Simulation summary

With PBEsol+U, we obtain for MgNb3O8 (Cm) (remark: without LO-TO splitting) a maximum zone-center phonon frequency (no LO-TO splitting) of 910 cm-1. With DFT-r2SCAN, we obtain for La3Mo4O16F (P-1) (remark: without LO-TO splitting) a maximum zone-center phonon frequency (no LO-TO splitting) of 977 cm-1. Calculations on KCr(SO4)2 (P-3) with r²SCAN+U (remark: without LO-TO splitting) yield a maximum zone-center phonon frequency (no LO-TO splitting) of 1283 cm-1. With DFT-r2SCAN, we obtain for Zr4SiN2 (Cmcm) (remark: without LO-TO splitting) a maximum zone-center phonon frequency (no LO-TO splitting) of 515 cm-1. Calculations on Ca10V3O12(PO4)3F2 (P-6) with DFT-r2SCAN (remark: without LO-TO splitting) yield a maximum zone-center phonon frequency (no LO-TO splitting) of 1115 cm-1. Calculations on ScRhF6 (R-3) with DFT-r2SCAN (remark: without LO-TO splitting) yield a maximum zone-center phonon frequency (no LO-TO splitting) of 629 cm-1. Calculations on Mg2Si2AsP3 (C2) with DFT-r2SCAN (remark: without LO-TO splitting) yield a maximum zone-center phonon frequency (no LO-TO splitting) of 475 cm-1. With r²SCAN+rVV10, we obtain for Ba3BiP (Pnma) (remark: without LO-TO splitting) a maximum zone-center phonon frequency (no LO-TO splitting) of 240 cm-1. With DFT-r2SCAN, we obtain for antifluorite Li2Te (Fm-3m) (remark: without LO-TO splitting) a maximum zone-center phonon frequency (no LO-TO splitting) of 301 cm-1. With DFT-r2SCAN, we obtain for LaY3O6 (C2) (remark: without LO-TO splitting) a maximum zone-center phonon frequency (no LO-TO splitting) of 577 cm-1. With DFT-r2SCAN, we obtain for CaZnGe2N4 (I-4) (remark: without LO-TO splitting) a maximum zone-center phonon frequency (no LO-TO splitting) of 775 cm-1. Calculations on Sc4BCl6 (Pbam) with DFT-r2SCAN (remark: without LO-TO splitting) yield a maximum zone-center phonon frequency (no LO-TO splitting) of 556 cm-1. With DFT-r2SCAN, we obtain for La2HfSe5 (Pnma) (remark: without LO-TO splitting) a maximum zone-center phonon frequency (no LO-TO splitting) of 208 cm-1. Calculations on o-TmMnO3 with r²SCAN+U (remark: without LO-TO splitting) yield a maximum zone-center phonon frequency (no LO-TO splitting) of 626 cm-1. Experimentally, it has a highest zone-centre phonon of 619 cm⁻¹ (polycrystal, 295 K, Raman scattering). Calculations on Cu4PtO5 (P2/m) with DFT-r2SCAN (remark: without LO-TO splitting) yield a maximum zone-center phonon frequency (no LO-TO splitting) of 652 cm-1. With r²SCAN+rVV10, we obtain for Ba2BiAlTe5 (Cmc2_1) (remark: without LO-TO splitting) a maximum zone-center phonon frequency (no LO-TO splitting) of 341 cm-1. With r²SCAN+U, we obtain for CaV2(PO4)3 (C2) (remark: without LO-TO splitting) a maximum zone-center phonon frequency (no LO-TO splitting) of 1181 cm-1. With DFT-r2SCAN, we obtain for La2Rh2Ga (Cmce) (remark: has imaginary modes; without LO-TO splitting) a maximum zone-center phonon frequency (no LO-TO splitting) of 235 cm-1. Calculations on SnP2Se6 (R3) with r²SCAN+rVV10 (remark: without LO-TO splitting) yield a maximum zone-center phonon frequency (no LO-TO splitting) of 465 cm-1. Calculations on RbNaMgP2O7 (Cmc21) with DFT-r2SCAN (remark: has imaginary modes; without LO-TO splitting) yield a maximum zone-center phonon frequency (no LO-TO splitting) of 1232 cm-1. Calculations on Ba2V4Te3O18 (C2/c) with DFT-r2SCAN (remark: without LO-TO splitting) yield a maximum zone-center phonon frequency (no LO-TO splitting) of 972 cm-1. With DFT-r2SCAN, we obtain for RbSbB2O6 (Pmn21) (remark: has imaginary modes; without LO-TO splitting) a maximum zone-center phonon frequency (no LO-TO splitting) of 1499 cm-1. With r²SCAN+U, we obtain for Ba2Cu2NiF12 (P-1) (remark: without LO-TO splitting) a maximum zone-center phonon frequency (no LO-TO splitting) of 531 cm-1. With r²SCAN+U, we obtain for CsTlNiF6 (Imma) (remark: has imaginary modes; without LO-TO splitting) a maximum zone-center phonon frequency (no LO-TO splitting) of 542 cm-1.